Calculated properties

SbSeO [I4/mmm], in the unit cell of SbSO by DFT (r2SCAN) => N(E) within ~0.2 eV of E_F 0.102 states/eV per atom
CdZr₂Mo [P4/mmm] by WC (remark: doubtful) => mean Fermi speed 3.520 10⁵ m/s
C₇H₃F₂N [P2₁/m], 3 GPa by r²SCAN+D3(BJ)-ATM => average volume per atom 9.7 Å3/atom [observed: C7H3F2N (P21/m) at ambient pressure: volume 11.80 Å³/atom (172 K, diffraction)]
Ir₄CoAl₅ [P4/mmm] by DFT (r2SCAN) => N(E) within ~0.2 eV of E_F 0.165 states/eV per atom, spin polarisation near the Fermi level 38.96 %, max. atomic spin moment m_s 0.771 μB